Simulation summary

| compound | symmetry | case | experiment | theory | remark | result |
|---|---|---|---|---|---|---|
| GaAl | Cm | - | - | DFT-PBEsol | - | density of states within about 0.2 eV of the Fermi level 0.381 states/eV per atom |
| AlCu | R-3m | (10-10) in-plane biaxial strain of +1%, no out-of-plane cell relaxation | - | DFT (LDA) | - | density of states within about 0.2 eV of the Fermi level 0.323 states/eV per atom |
| CuC6 | P6/mmm | - | - | r2SCAN+SOC | doubtful: it relaxed to a cell whose proportions differ from the given one's by over 8% | density of states within about 0.2 eV of the Fermi level 0.286 states/eV per atom |
| cubic tantalum nitride | - | - | - | DFT (LDA) | doubtful | density of states within about 0.2 eV of the Fermi level 0.352 states/eV per atom |
| HfZrN2 | P-6m2 | - | - | DFT-r2SCAN | - | density of states within about 0.2 eV of the Fermi level 0.257 states/eV per atom |
| L12 Pt3Zn | Pm-3m | - | - | DFT-PBEsol | - | density of states within about 0.2 eV of the Fermi level 0.847 states/eV per atom; mean Fermi velocity 4.493 10⁵ m/s; shear modulus (Hill average) 82.20 GPa; Young's modulus (Hill average) 221.9 GPa; elastic constant C11 315.3 GPa; elastic constant C12 210.9 GPa |
| Pd3Fe | R-3m | same cell size and shape as Ni3Fe | unstrained Pd3Fe (Pm-3m): ordered moment = 3 μB (for Fe, neutron diffraction) | WC | - | density of states within about 0.2 eV of the Fermi level 1.034 states/eV per atom; mean Fermi velocity 4.132 10⁵ m/s; spin polarisation near the Fermi level 18.40 %; largest spin moment on one atom 2.275 μB |
| ThP2 | P4/nmm | same cell size and shape as ThAs2 | - | DFT-r2SCAN | - | density of states within about 0.2 eV of the Fermi level 0.356 states/eV per atom |
| B2 VFe | - | - | ordered moment = 0.91 μB (for Fe, ordered alloy, average Fe moment) | DFT-PBE | - | density of states within about 0.2 eV of the Fermi level 1.253 states/eV per atom; mean Fermi velocity 2.914 10⁵ m/s; spin polarisation near the Fermi level 60.43 %; largest spin moment on one atom 1.153 μB |
| LuBiO3 | I4/mcm | - | - | DFT-PBE | - | density of states within about 0.2 eV of the Fermi level 0.157 states/eV per atom |
| VSnS4 | P-3m1 | -0.5% uniaxial strain along [1-100] | - | optB88-vdW | doubtful | density of states within about 0.2 eV of the Fermi level 0.311 states/eV per atom; spin polarisation near the Fermi level 90.41 % |
| copper thiochromite (CuCr2S4) | P2/m | - | - | DFT-PBE | - | density of states within about 0.2 eV of the Fermi level 0.539 states/eV per atom; spin polarisation near the Fermi level 83.66 %; largest spin moment on one atom 2.534 μB; energy relative to the I41/amd structure 109.5 meV/atom |
| MoW | Cmmm | - | - | DFT-PBE | - | density of states within about 0.2 eV of the Fermi level 0.541 states/eV per atom; mean Fermi velocity 7.523 10⁵ m/s |
| dhcp aluminum | P63/mmc | (0001) in-plane biaxial strain of +3%, no out-of-plane cell relaxation | - | DFT-PBEsol | - | density of states within about 0.2 eV of the Fermi level 0.426 states/eV per atom; mean Fermi velocity 12.84 10⁵ m/s; energy relative to the unstrained cell 16.62 meV/atom; mean in-plane stress, positive in tension 4.828 GPa |
| AgCuSe | P4/nmm | +1.5% uniaxial strain along [110] | - | vdW-DF-C09 | doubtful | density of states within about 0.2 eV of the Fermi level 0.083 states/eV per atom |
| VPtSi | F-43m | on the lattice of VNiSi | - | DFT-r2SCAN | - | density of states within about 0.2 eV of the Fermi level 0.505 states/eV per atom; mean Fermi velocity 2.243 10⁵ m/s; spin polarisation near the Fermi level 97.62 %; largest spin moment on one atom 1.039 μB |
| WC-type MoN | P-6m2 | - | - | DFT-r2SCAN | - | density of states within about 0.2 eV of the Fermi level 0.533 states/eV per atom; mean Fermi velocity 6.438 10⁵ m/s |
| CsCl-type IrAl | - | pressurized to 7.5 GPa | - | AM05 | - | density of states within about 0.2 eV of the Fermi level 0.245 states/eV per atom; mean Fermi velocity 4.839 10⁵ m/s |
| fcc platinum | - | - | shear modulus = 63 GPa, Young's modulus = 168 GPa (isotropic), C11 = 346.7 GPa (cubic, single crystal), C12 = 250.7 GPa (single crystal, 300 K) | DFT-PBEsol | - | density of states within about 0.2 eV of the Fermi level 1.765 states/eV per atom; mean Fermi velocity 4.375 10⁵ m/s; shear modulus (Hill average) 64.59 GPa; Young's modulus (Hill average) 180.4 GPa; elastic constant C11 360.4 GPa; elastic constant C12 256.3 GPa |
| Ag2CuSn | Pmn21 | sheared by +2.25% between the [001] and [100] axes | - | DFT-PBEsol | - | density of states within about 0.2 eV of the Fermi level 0.258 states/eV per atom; energy relative to the unstrained cell 0.907 meV/atom; shear stress 0.806 GPa |
| RhIrO4 | Cmmm | -0.8% axial strain in the [001] direction | - | DFT (LDA) | - | density of states within about 0.2 eV of the Fermi level 0.503 states/eV per atom |
| TiWCN | P3m1 | -3% axial strain in the [0001] direction | - | rSCAN | - | density of states within about 0.2 eV of the Fermi level 0.163 states/eV per atom; mean Fermi velocity 2.470 10⁵ m/s; spin polarisation near the Fermi level -17.79 %; largest spin moment on one atom 0.546 μB |
| TiWSi4 | Amm2 | (001) in-plane biaxial strain of -3.6%, no out-of-plane cell relaxation | - | DFT-r2SCAN | - | density of states within about 0.2 eV of the Fermi level 0.520 states/eV per atom; mean in-plane stress, positive in tension -16.35 GPa |
| TiPt3Si3Ge | Pm | uniaxial [010] strain of +2%, laterally clamped | - | DFT-PBE | - | density of states within about 0.2 eV of the Fermi level 0.546 states/eV per atom; energy relative to the unstrained cell 3.324 meV/atom; uniaxial stress, positive in tension 3.457 GPa |
| cupric oxide (CuO) | P42/mmc | (001)-plane biaxial strain: -4.5% | - | LDA (VWN) | - | density of states within about 0.2 eV of the Fermi level 0.594 states/eV per atom; mean Fermi velocity 2.794 10⁵ m/s |
| NbMoRu6 | P-6m2 | - | - | DFT-PBEsol | - | density of states within about 0.2 eV of the Fermi level 1.240 states/eV per atom |
| ZrSiGe | F222 | - | - | DFT-PBE | - | density of states within about 0.2 eV of the Fermi level 0.342 states/eV per atom |
| TiMoN2 | P-3m1 | - | - | DFT-PBE | - | density of states within about 0.2 eV of the Fermi level 0.296 states/eV per atom; mean Fermi velocity 3.586 10⁵ m/s |
| tantalum hemicarbide (Ta2C) | R-3m | - | - | DFT-PBEsol | - | density of states within about 0.2 eV of the Fermi level 0.610 states/eV per atom; mean Fermi velocity 3.839 10⁵ m/s |
| NbW2MoC4 | Cmm2 | - | - | rSCAN | - | density of states within about 0.2 eV of the Fermi level 0.352 states/eV per atom |
| KNi2PBr | I4mm | pressurized to 4 GPa | - | DFT-PBE | - | density of states within about 0.2 eV of the Fermi level 0.679 states/eV per atom |
| TlH2F | P4/mmm | - | - | DFT-PBEsol | - | density of states within about 0.2 eV of the Fermi level 0.092 states/eV per atom |